Simulation summary

We ran r2SCAN+rVV10 on SrSnO2 (P4mm) and found that its calculated bandgap energy is 1.26 eV. When gamma-magnesium hydride is calculated with vdW-DF-cx, the calculated bandgap energy is 3.70 eV. When Al4PAs2Sb (Pmm2) is calculated with RPBE, the calculated bandgap energy is 1.01 eV. We ran PBE+D3 on Ga3AsSb2 (Imm2) (-2.4% strain applied along the [100] axis) and found that its calculated bandgap energy is 0.00 eV. We ran SCAN on barium manganese arsenide (BaMn2As2) (I4/mmm) (remark: not the ground state) and found that its calculated bandgap energy is 0.00 eV. Measurements on unstrained SiSe2 (phase not stated) find a band gap of 2.4 eV. We ran rev-vdW-DF2 on orthorhombic silicon diselenide ((100) in-plane biaxial strain of +1%) and found that its calculated bandgap energy is 1.44 eV. When PdPtGeSi (Pm) (at 5 GPa) is calculated with GGA-PBEsol, the calculated bandgap energy is 0.00 eV. When Ga2AlAs3 (Imm2) (+1.6% biaxial strain in (001), no Poisson relaxation) is calculated with HSEsol, the calculated bandgap energy is 1.35 eV. We ran HSE06 hybrid DFT on a 2D sheet of MoSSe and found that its calculated bandgap energy is 2.24 eV. Experiment gives unstrained GaAs0.5Sb0.5 (alloy, F-43m) a band gap of 0.81 eV. When ordered GaAs0.5Sb0.5 (P-4m2) (constrained to the In2AsSb lattice) is calculated with DFT-LDA, the calculated bandgap energy is 0.00 eV. Experiment gives OsAs2 (Pnnm) an optical gap of 0.9 eV (298 K, approximate, diffuse reflectance). When omeiite (OsAs2) (Pnnm) is calculated with PBE0, the calculated bandgap energy is 1.98 eV. When Hg2TiO4 (I4/mmm) is calculated with WC, the calculated bandgap energy is 0.00 eV. In experiments on unstrained InPS4 (I-4), the band gap is 3.44 eV. When InPS4 (I-4) ((001) in-plane biaxial strain of -2%) is calculated with RPBE+D3(BJ), the calculated bandgap energy is 2.37 eV. As measured, unstrained SiO2 (α-quartz, P3121) has a band gap of 8.9 eV. We ran HSE06@PBE on alpha-quartz silica ((0001) in-plane biaxial strain of +1%) and found that its calculated bandgap energy is 7.73 eV. We ran HSE06@PBE on ordered In0.25Ga0.75Te (P3m1) (+2% axial strain along [1-100] at fixed cross-section) and found that its calculated bandgap energy is 0.57 eV. When HfTi2Mo3N6 (P3m1) (+1.6% biaxial strain in the (0001) plane, other dimensions held) is calculated with r2SCAN meta-GGA, the calculated bandgap energy is 0.00 eV. We ran GGA-PBEsol on SrZnAl2As (P3m1) and found that its calculated bandgap energy is 0.00 eV. We ran DFT-LDA on a sheet of Re2Te3S (on the lattice of W2Te3S) and found that its calculated bandgap energy is 0.00 eV. When manganese ditelluride (MnTe2) (Pa-3) ((110) in-plane biaxial strain of -1.5%) is calculated with LAK, the calculated bandgap energy is 0.00 eV. In experiments on YTaO4 (phase not stated), the optical gap is 5.1 eV (undoped, absorption and luminescence spectra). We ran DFT-LDA on yttrium tantalate (YTaO4) (P2_1) and found that its calculated bandgap energy is 3.04 eV. We ran r2SCAN meta-GGA on ordered GeS0.4Se0.6 (C2/m) and found that its calculated bandgap energy is 0.00 eV. When KLaZr2O6 (Amm2) is calculated with HSE06@PBE, the calculated bandgap energy is 5.25 eV. We ran GGA-PBEsol on TaTi2Si3C6 (P3m1) and found that its calculated bandgap energy is 0.00 eV. When ScRh6C2S2 (Pm) ((100) in-plane biaxial strain of +3%) is calculated with GGA-PBE, the calculated bandgap energy is 0.00 eV. We ran DFT-LDA on Ni2NCl (P-4m2) and found that its calculated bandgap energy is 0.00 eV. We ran HSE06@PBE on a 2D sheet of Bi5SbSeTe8 (biaxial in-plane strain ε = +1%) and found that its calculated bandgap energy is 1.06 eV. Experimentally, S (native sulfur, Fddd) has a band gap of 2.6 eV (approximate). When sulfur (S) (P3_221) is calculated with HSE06+D3(BJ), the calculated bandgap energy is 2.76 eV. When Ge2SbPO (Cm) is calculated with r2SCAN+D3(BJ), the calculated bandgap energy is 0.00 eV. We ran HSE06@PBE on ordered Ge0.4Si0.6O2 (C2) and found that its calculated bandgap energy is 6.33 eV. When ordered GaTe0.25Se0.75 (P3m1) is calculated with PBE0@PBE, the calculated bandgap energy is 1.86 eV. Measurements on WSeS (P3m1) find an optical gap of 1.84 eV (film, 1 layer, photoluminescence band centre). When WSeS (P-6m2) (-2.4% biaxial strain in the (0001) plane) is calculated with PBE+D3(BJ), the calculated bandgap energy is 0.59 eV. When Ga2AlInSb4 (Pmm2) (+3% uniaxial strain along [010]) is calculated with GGA-PBE, the calculated bandgap energy is 0.00 eV.